Computed values

compound, symmetry, system, method, cell volume per atom [A^3/atom], experimental value
Mg4RhPd2Au, R-3m, -, HSE06, 15.9, -
YSc5Se3S3, Cm, -, PET-OMat-S (machine-learned potential), 19.8, -
MgYAlGe2, P3m1, -, vdW-DF3-opt1, 21.4, -
MgZn2S3, P3m1, (0001)-plane biaxial strain: +0.5%, LDA, 19.8, -
NiGe3Se2Te2, Cm, -, PBEsol, 21.1, -
Cs2Mg2AsSb, P4mm, -, r²SCAN, 33.8, -
W3MoN4, P-6m2, -, PBEsol, 10.0, -
Y3Pd2Ga, P4/mmm, -, r²SCAN, 21.9, -
NbTi3Sb2P2, P3m1, -, PBEsol, 17.7, -
Al3As2Bi, Imm2, -, N12, 25.1, -
L12 VNi3, -, -, PBEsol, 10.9, VNi3 (I4/mmm): volume 11.14 Å³/atom (diffraction)
LaZnAl, C2/m, -, r²SCAN, 23.5, -
KRb3Sr4Bi4, I4mm, -, PET-OMat-S (machine-learned potential), 48.6, -
L12 Ni3Al, -, uniaxial strain ε = -1% along [001], PBEsol, 10.9, -
AlAsO4, I-4, -, r2SCAN+D4, 15.8, "AlAsO4 (P3121): volume 13.63 Å³/atom (293 K, diffraction)"
ZrOSe, P4/nmm, -, LDA, 14.2, -
BeZn3Se4, I-42m, -, PBEsol+D3(BJ), 20.3, -
Rb2Na2MgZn3P4, Fmm2, -, PET-OMAD-S (machine-learned potential), 22.9, -
InGa3As2Sb2, R3m, -, PET-MAD-S 1.6 (machine-learned potential), 27.3, -
Mg2Zn2STe3, Pmm2, -, TPSS, 28.8, -
V2WGe2Si4, C222, -, BEEF-vdW, 13.7, -
Sr3Ga4, Immm, -, PET-OMAD-S (machine-learned potential), 27.9, -
CaSnI4, C2/m, -, LDA, 37.9, -
SrCa3Ni4C4, I-42m, -, PET-OMat-S (machine-learned potential), 16.6, -
SrCu2O3, Pmmn, -, PBEsol, 13.0, -
Cr2Ta2C3, C2/m, (010)-plane biaxial strain: +3%, HSE06, 11.1, -
Ta2VN3, Ima2, -, PBEsol, 10.5, -
CsPbBiBr6, P312, -, PBEsol, 43.4, -
SrMg4InPd2, Immm, -, SevenNet-0 (machine-learned potential), 23.1, -
Ta2CrRu, Fm-3m, -, HSE06, 15.1, -
Pd, Fm-3m, +0.75% biaxial strain in the (111) plane, GFN1-xTB (tight binding), 15.9, unstrained Pd (Fm-3m): volume 14.71 Å³/atom (diffraction)
RuGa2Al6, P-62m, -, PBEsol, 15.8, -